DFT results

With r2SCAN, we obtain for orthorhombic AlHf2Nb [Cmcm, No. 63] a bulk modulus of 127 GPa.

With r2SCAN, we obtain for tetragonal AgAlTe2 (silver aluminum telluride) [I-42d, No. 122] a bulk modulus of 47 GPa.

Calculations on CuPN2 [I-42d] with r²SCAN+rVV10 yield a bulk modulus of 227 GPa.

In experiments on Tm2O3 (Ia-3), the bulk modulus is 149 GPa (cubic C-type, powder, high-pressure XRD). With r2SCAN, we obtain for Tm2O3 [Ia-3] a bulk modulus of 166 GPa.

With r2SCAN, we obtain for Ca2(Se2O5)(SeO3) [P-1] a bulk modulus of 40 GPa.

Calculations on carlfriesite (CaO8Te3) with r2SCAN yield a bulk modulus of 65 GPa.

With r2SCAN, we obtain for Co2MnGe [Fm-3m] a bulk modulus of 212 GPa.

When BaO (Fm-3m) is measured, the bulk modulus is 70.7 GPa (298 K, adiabatic). With r2SCAN, we obtain for NiAs-type barium oxide a bulk modulus of 75 GPa.

With r2SCAN, we obtain for monoclinic Sb5Sc6Se [C2/m, No. 12] a bulk modulus of 72 GPa.

With r2SCAN, we obtain for monoclinic Te4V5 [C2/m, No. 12] a bulk modulus of 50 GPa.

Calculations on fluorite-type gadolinium dihydride with r2SCAN yield a bulk modulus of 80 GPa.

Calculations on B2 IrY with r2SCAN yield a bulk modulus of 137 GPa.

With r2SCAN, we obtain for tetragonal Ag2BGaSe4 [I-4, No. 82] a bulk modulus of 66 GPa.

With r²SCAN+rVV10, we obtain for monoclinic NbSe4Zr [P2/m, No. 10] a bulk modulus of 39 GPa.

With r²SCAN+U, we obtain for trigonal O9Ti2V4 [P-3c1, No. 165] a bulk modulus of 209 GPa.

Calculations on orthorhombic MgN4Ti3 [Cmmm, No. 65] with r2SCAN yield a bulk modulus of 261 GPa.

In experiments on ThC (Fm-3m), the bulk modulus is 109 GPa. Calculations on rock-salt thorium monocarbide [Fm-3m, No. 225] with PBEsol yield a bulk modulus of 140 GPa.

With r2SCAN, we obtain for tetragonal SnZn2Zr [P4/mmm, No. 123] a bulk modulus of 103 GPa.

Calculations on orthorhombic Na2PRb [Pmmn, No. 59] with r²SCAN+rVV10 yield a bulk modulus of 17 GPa.

In the lab, SrSiO3 (Pm-3m) shows a bulk modulus of 211 GPa (diamond-anvil cell P-V data). Calculations on SrSiO3 [Pm-3m] with r2SCAN yield a bulk modulus of 229 GPa.

With r2SCAN, we obtain for rhombohedral Al9GdNi3 [R32, No. 155] a bulk modulus of 113 GPa.

With r2SCAN, we obtain for monoclinic Ag2HgS3SeSn [Cm, No. 8] a bulk modulus of 53 GPa.

With r2SCAN, we obtain for tetragonal CuNiTi [I4mm, No. 107] a bulk modulus of 175 GPa.

With r²SCAN+rVV10, we obtain for tetragonal ordered MgSn0.5Si0.5N2 [I-42m, No. 121] a bulk modulus of 166 GPa.